CaMg₈Pd₄ (space group C2/m, #12), Ag_Pd, 1 in 8 by PET-MAD-S 1.6 (machine-learned potential) => substitution energy 1.01 eV
(010)-oriented orthorhombic AGS surface, 4.0 Å film by DFT (r2SCAN) => ionization energy 6.39 eV
CoAl3 (space group P63/mmc), (0001) surface, 3.7 Å film by DFT (r2SCAN) => surface energy 1.82 J m⁻²
Ca₂Au₂PSb (space group P3m1, #156), S_Sb, 1 in 9 by hybrid DFT (HSE06) (remark: doubtful) => substitution energy 0.06 eV
ScSe₂, film with its surfaces parallel to the (001) planes, about 10 Å thick, with S for the outermost Se by hybrid DFT (HSE06) => ionization energy 6.09 eV
Cr₂Co₅NiS₈ (space group I4̄m2, #119) by PET-OMat-S (machine-learned potential) => S-wave velocity of the polycrystalline material 2.303 km s⁻¹, Debye temperature from elastic constants 297.9 K
GaAl₅GeBN₈ (space group P1, #1), close pair by rSCAN (remark: doubtful: it includes the strain energy of another functional's geometry) => energy of the pair relative to the two isolated defects -1.015 eV
(100)-oriented In₂GaAlTe₄ surface (space group I4̄2m, #121), 8.3 Å film by DFT (r2SCAN) => ionization energy 5.43 eV
Sr₂BiSbO₆ (space group R3, #146) by MACE-MPA-0+D3(BJ) (machine-learned potential) => polycrystalline shear modulus in the Voigt-Reuss-Hill approximation 40.09 GPa, VRH-averaged elastic modulus E 105.6 GPa, C11 178.0 GPa, C12 110.3 GPa, C13 55.21 GPa, C33 116.5 GPa
Ag₄Hg₂Sn₂SeS₃Te₄ (space group Cm, #8) by DFT (r2SCAN) (remark: doubtful: it includes the strain energy of another functional's geometry) => enthalpy of formation -0.21 eV/atom
Hf₂ZrS₃Se₃ (space group P31m, #157), 2D sheet, 3 layers by rVV10 => effective mass of electrons 0.45 m_0
Ba₄PtP, film with its surfaces parallel to the (001) planes, about 10 Å thick (on the ordered crystal's own axes) by optB88-vdW => near-Fermi-level density of states (DOS, window half-width ≈ 0.2 eV) 0.880 states/eV per atom
Mg₂La (space group P6₃/mmc, #194), Pb_Mg (site 1 of 2), 1 in 24 by rev-vdW-DF2 (remark: doubtful: it includes the strain energy of another functional's geometry) => substitution energy -0.90 eV
CuIn3 (space group P21/m), (010) surface, 7.9 Å film by hybrid DFT (HSE06) => calculated energy band gap 0.00 eV
pyrochlore-type scandium disilicate by DFT (r2SCAN) => V/N 9.1 Å^3/atom; vs measured: Sc2Si2O7 (C2/m): volume = 11.47 Å³/atom (diffraction)
Y2CuTe (space group Cmcm) by DFT (PBEsol) => frequency of the lowest Γ-point optical mode (negative values denote imaginary frequencies) 46.63 1/cm